Computed values

MgPtAs (F-43m) by r²SCAN => calculated bandgap energy 0.00 eV
tetragonal LiFeS2 (I-42d) by HSE => calculated bandgap energy 2.55 eV
α-uranium(VI) oxide (P-3m1) by DD-r²SCANH with spin-orbit coupling => calculated bandgap energy 2.49 eV [measured: UO3 (P-3m1): band gap 2.26 eV (film, UV-vis spectroscopy)]
scheelite-type potassium perrhenate by HSE => calculated bandgap energy 5.67 eV
CaLaO(BO3) (P-62m) by DD-r²SCANH with spin-orbit coupling => calculated bandgap energy 6.19 eV
antifluorite cuprous telluride by HSE => calculated bandgap energy 0.82 eV [measured: Cu2Te (phase not stated): optical gap 1.08 eV]
HfOCl2 (Immm) by DD-r²SCANH with spin-orbit coupling => calculated bandgap energy 5.10 eV
KBe(CO3)F (P3) by HSE => calculated bandgap energy 7.35 eV
nevskite (bismuth monoselenide) by HSE => calculated bandgap energy 0.00 eV
LiGe2N3 (Cmc21) by DD-r²SCANH with spin-orbit coupling => calculated bandgap energy 5.13 eV [measured: band gap 4.16 eV]
cubic LiCaRhH6 (F-43m) by HSE => calculated bandgap energy 4.07 eV
tetragonal CaTl3O (P4/mmm) by r²SCAN+rVV10 => calculated bandgap energy 0.00 eV
monoclinic Li2Cd2GePo5 (C2) by HSE => calculated bandgap energy 0.84 eV
NiAs-type barium monoxide (P63/mmc) by r²SCAN => calculated bandgap energy 2.73 eV [measured: BaO (rocksalt, Fm-3m): band gap 4.0 eV]
hexagonal ZnHf(CN2)3 (P-6c2) by DD-r²SCANH with spin-orbit coupling => calculated bandgap energy 4.29 eV
monoclinic ordered Zr0.5Ti0.5S3 (Pm) by HSE => calculated bandgap energy 1.48 eV